Calculated properties

Task: estimate the HSE result for AuH4BiO4 (P2/m, No. 10).
Answer: calculated band gap 3.25 eV

Task: estimate the GFN1-xTB (tight binding) result for NbW2TiS8 (P3m1, No. 156) (biaxially strained by -2% in the (0001) plane).
Answer: calculated band gap 0.00 eV

Task: estimate the optB88-vdW result for monoclinic indium(II) selenide.
Answer: calculated band gap 0.69 eV
Measurements on InSe (hexagonal) find a band gap of 1.32 eV (30 K).

Task: estimate the PBE0@PBE result for SnPb2GeF8 (P4mm, No. 99).
Answer: calculated band gap 5.25 eV

Q: What does HSE06@PBE give for hafnium zirconate (Pmmn, No. 59)?
A: The calculated band gap is 6.27 eV.

Task: estimate the PBE+D3(BJ) result for SbNbS4 (P-6m2, No. 187) (+2% biaxial strain in (0001), no Poisson relaxation).
Answer: calculated band gap 0.00 eV

Q: What does GGA-PBEsol give for Ni2RuSi (Fm-3m, No. 225) (lattice parameters set to RuNi2Ge values)?
A: The calculated band gap is 0.00 eV.

Q: What does r²SCAN+D3(BJ) give for Al3P2As (Imm2, No. 44)?
A: The calculated band gap is 1.80 eV.

Task: estimate the HSE result for Mg2ScSe3F (P-6m2, No. 187) (biaxially strained by -3% in the (0001) plane).
Answer: calculated band gap 2.34 eV

Task: estimate the HSE result for AgNaCl2 (P4/mmm, No. 123).
Answer: calculated band gap 2.85 eV

Task: estimate the r²SCAN result for Zn2CdMgO4 (P3m1, No. 156) (P3m1-type order, 30% pairs of dissimilar atoms).
Answer: calculated band gap 0.76 eV

Task: estimate the GGA-PBEsol result for SnSi3C2Ge2 (Pmm2, No. 25) (-1.5% [010] uniaxial strain).
Answer: calculated band gap 0.00 eV

Q: What does revPBE give for NbScSi2 (Pmc21, No. 26)?
A: The calculated band gap is 0.00 eV.

Q: What does vdW-DF give for ZrSi4C2Ge3 (R3m, No. 160)?
A: The calculated band gap is 0.00 eV.

Task: estimate the PBE0@PBE result for tin monocarbide (P3m1, No. 156) (P = 4.5 GPa).
Answer: calculated band gap 2.21 eV

Q: What does GW (G0W0@PBE) give for O1-NiO2 (P-3m1) (+1% biaxial strain in the (0001) plane)?
A: The calculated band gap is 1.43 eV.

Task: estimate the DFT-LDA result for AlB3N4 (Pm) (+1.8% shear strain between [100] and [010]).
Answer: calculated band gap 2.59 eV

Task: estimate the DFT-LDA result for antifluorite diberyllium carbide (biaxially strained by +0.8% in the (110) plane).
Answer: calculated band gap 1.14 eV

Task: estimate the HSE06@PBE result for ZnAg2GeS4 (I-4, No. 82) (biaxially strained by +1.5% in the (001) plane).
Answer: calculated band gap 2.06 eV
Experimentally, unstrained ZnAg2GeS4 (tetragonal, I-42m) has a band gap of 2.5 eV.

Q: What does PBE0 give for AgLiSe (P4/nmm, No. 129) (biaxially strained by -1% in the (001) plane)?
A: The calculated band gap is 1.64 eV.

Q: What does GGA-PBE give for TaTiSi2 (Pmm2, No. 25)?
A: The calculated band gap is 0.00 eV.

Q: What does r²SCAN give for ScTaO4 (P-4m2) (at 1.5 GPa)?
A: The calculated band gap is 3.01 eV.

Task: estimate the GW (G0W0@PBEsol) result for Pb4SSe3 (Pmm2, No. 25) (remark: doubtful: the step to a band edge, which was taken from another method's bands, may not hold here).
Answer: calculated band gap 0.48 eV

Q: What does HSE03 give for Zn2NaKF6 (Fm-3m, No. 225) (P = 9 GPa)?
A: The calculated band gap is 5.69 eV.

Task: estimate the HSE06@PBE result for 2H-carborundum (P63mc, No. 186).
Answer: calculated band gap 3.20 eV
In experiments on SiC (P63mc), the band gap is 3.2 eV (2H).

Q: What does vdW-DF-C09 give for a 2D form of TiWSe4?
A: The calculated band gap is 0.00 eV.

Q: What does r²SCAN give for defect chalcopyrite cadmium selenogallate (I-4, No. 82)?
A: The calculated band gap is 1.95 eV.
Experimentally, it has a band gap of 2.43 eV.

Task: estimate the GGA-PBEsol result for NbTa2K3O9 (P4/mmm, No. 123) ([100]–[001] shear strain: +6.75%).
Answer: calculated band gap 1.51 eV

Task: estimate the HSE result for a sheet of SnGeSe2 (+1.6% uniaxial strain in its plane, at right angles to a shortest lattice vector) (remark: doubtful: the k-points may have missed a band edge, or a crossing of bands).
Answer: calculated band gap 1.24 eV

Q: What does optB86b-vdW give for FeNi3 (R-3m, No. 166)?
A: The calculated band gap is 0.00 eV.

Q: What does DFT-LDA give for TiAg (P4/nmm)?
A: The calculated band gap is 0.00 eV.

Task: estimate the PBEsol+D3 result for w-aluminium nitride.
Answer: calculated band gap 4.32 eV
In the lab, it shows a band gap of 6.02 eV (298 K, direct).